Calculated properties

| Formula | Space group | Case | measured | Theory | Remark | Result |
|---|---|---|---|---|---|---|
| CsCl-type caesium bromide | - | - | formation enthalpy = -395 kJ/mol, or -2.047 eV/atom (298 K) | PBEsol | - | formation enthalpy -1.91 eV atom⁻¹ |
| monoclinic PdNi7Ge4Si4 | Pm, no. 6 | under biaxial strain of +2.25% in the (001) plane, other dimensions fixed | - | PBEsol | - | mean density of states in a window of roughly ±0.4 eV centred on E_F 0.347 states/eV per atom |
| cubic elemental silver | Fm-3m, no. 225 | at 4 gigapascals | Ag (Fm-3m) at ambient pressure: volume = 16.87 Å³/atom (diffraction) | PET-OMat-S (machine-learned potential) | - | volume 17.1 A^3/atom |
| Al2SbAs | Pmn21 | - | - | MACE-MPA-0 (machine-learned potential) | - | Debye temperature Θ_D from the average sound velocity 298.8 K |
| HgBe3S2Se2 | Pmm2 | -2% biaxial strain in the (010) plane | - | PBEsol+D3(BJ) | doubtful | harmonic mean of the directional hole effective masses 0.620 m_0 |
| trigonal V4Al2CO | P-3m1, no. 164 | - | - | SCAN | - | DOS(E_F) 0.556 states/eV per atom |
| ZnSc2S4 | - | isolated sheet | - | LDA | doubtful | mean density of states in a window of roughly ±0.2 eV centred on E_F 0.349 states/eV per atom |
| Pb5Sn5S6Te4 | Cm | +2.4% biaxial strain in the (100) plane | - | PBEsol | - | maximum distance from Te to its first-shell neighbors 3.439 Å; lattice strain Δd/d_0 of the (100) planes -0.452 % |
| orthorhombic ordered W0.75Mo0.25O3 | Pmm2, no. 25 | +2.25% (001) biaxial strain | - | PBE | - | calculated direct band gap 0.320 eV |
| B3 hafnium mononitride | - | - | HfN (cubic, Fm-3m): formation enthalpy = -373.6 kJ/mol (298 K) | SevenNet-l3i5 (machine-learned potential) | - | formation enthalpy -1.52 eV atom⁻¹ |
| orthorhombic TaIrSi2 | Pmn21, no. 31 | -1.5% (001) biaxial strain | - | PET-OMat-S (machine-learned potential) | - | energy relative to the unstrained structure 7.015 meV per atom; average in-plane stress (tensile positive) -5.262 GPa |
| rhombohedral ordered Hf0.75Ti0.25W2 | R3m, no. 160 | ε_[0001] = -0.8%, uniaxial | - | PBE | - | volume 18.1 A^3/atom |